Within SG4, TiCdO3 [R3c] is found to have a mean clamped-ion dielectric constant of 6.355, a polarization-averaged long-wavelength refractive index of 2.521 and an optical birefringence (extraordinary minus ordinary) of -0.179.
ordered Sc0.75Al0.25N [C2/m] (+1.5% biaxial strain in the (001) plane, other dimensions held) was studied in r2SCAN, where its energy relative to the unstrained structure equals 7.555 meV/atom and its mean in-plane stress σ∥ (positive = tensile) equals 7.664 GPa.
Ni2CoSi3P6 [C2] was studied in vdW-DF2, where its atomic volume equals 18.1 Å^3/atom.
Within HSE06, LuP2O4Cl [P4/mmm] is found to have a calculated energy gap of 0.62 eV.
VReSb4 [Cm] was studied in LDA, where its N(E) within ~0.2 eV of EF equals 0.671 states/eV per atom.
hexagonal FeGe [P6/mmm] was studied in TM, where its atomic volume equals 13.9 Å^3/atom. When FeGe (P213) is measured, the volume is 12.89 Å³/atom (diffraction).
Within PBEsol+DMFT, NiNbHf [Ima2] (on the lattice of TaNbNi) is found to have a maximum PM-phase persistent d-shell moment of 0.144 Bohr magnetons, a largest unscreened (instantaneous) d-shell local moment of 1.757 Bohr magnetons and a m*/m_band of 1.107.
Within LDA, Mo4NbW [P-3m1] (remark: doubtful) is found to have a N(E) within ~0.2 eV of EF of 0.529 states/eV per atom.
Within EAM (force field), Pt5Ta [C2/m] (-3% biaxial strain in the (001) plane) is found to have an energy relative to the unstrained structure of 11.39 meV/atom and a mean in-plane stress σ∥ (positive = tensile) of -4.066 GPa.
Ru2Sc3Mg [P4/mmm] was studied in revTPSS, where its calculated energy gap equals 0.00 eV.
ordered AlP0.5Sb0.5 [Cm] was studied in OFR2, where its E_f equals -0.39 eV per atom.
Within rMS-RPBEl, Pt4CoFeTa2 [Cmmm] is found to have a net magnetization of 0.48 μ_B/atom.
Within GAM, Zr3CdN [Pmmm] (on the lattice of MgZr3N) is found to have a N(E) within ~0.2 eV of EF of 0.624 states/eV per atom.
Ag3Ni2La [P6/mmm] was studied in BLYP, where its N(E) within ~0.2 eV of EF equals 0.429 states/eV per atom.
Within LDA, BaRaPdO3 [C2/c] is found to have a N(E) within ~0.4 eV of EF of 0.263 states/eV per atom.
SnIrMgLi [F-43m] was studied in PBEsol, where its single-crystal elastic constant C44 equals 81.56 GPa, its Drude ħω_p (rms average over x, y and z) equals 6.533 eV, its orientation-averaged ρλ product equals 9.504 10⁻¹⁶ Ω m², its VRH Poisson's ratio equals 0.304, its isotropic aggregate VP equals 4.470 km s⁻¹ and its polycrystalline shear wave velocity equals 2.372 km s⁻¹.
Within PET-OMAD-S (machine-learned potential), Ir4Bi4Se3S [R3] (remark: without LO-TO splitting) is found to have a maximum zone-center phonon frequency (no LO-TO splitting) of 309 1/cm.
Within HSEsol, Mg2ZnO3 [I4/mmm] (+1.6% uniaxial strain along [001], other dimensions held) is found to have a calculated direct gap Eg,dir of 4.915 eV.
MgCN2 [R-3m] (+1% biaxial strain in the (0001) plane) was studied in r2SCAN, where its out-of-plane strain ε⊥ for the (0001) orientation equals -0.291 %.
Within r2SCAN, Sr3BeN2O [P4/mmm] is found to have a ρ_calc of 4.343 g/cm³, a ⟨dNN⟩ of 2.096 Å, an a-axis length of 3.777 Å, a lattice parameter c of 8.467 Å and an average Sr-site bond length (first coordination sphere) of 2.653 Å.
ordered AgIn0.5Al0.5Se2 [I-4] was studied in HSE06, where its E_f equals -0.67 eV per atom.
CsFrAt2 [P4/mmm] (-0.8% biaxial strain in the (001) plane) was studied in LDA, where its calculated direct gap Eg,dir equals 2.463 eV.
RbSbTe2 [R3m] was studied in PBEsol, where its atomic volume equals 36.4 Å^3/atom.
Within HSE06+D3(BJ), Hf2ZrS2Se4 [P3m1] is found to have a single-crystal elastic constant C13 of 11.73 GPa, a single-crystal elastic constant C33 of 57.92 GPa, a single-crystal elastic constant C44 of 17.59 GPa and a VRH Poisson's ratio of 0.206.